DFT results

formula	symmetry	functional	largest atomic moment [μB]	magnetisation [T]	size of the spin polarisation at Fermi level [%]	lead of parallel spins over the best other order [meV per magnetic atom]	observed
hexagonal MnFeP	P-62m	r2SCAN meta-GGA	3.14	1.53	18	156.9	MnFeP (Pnma): ordered moment = 2.6 μB (for Mn)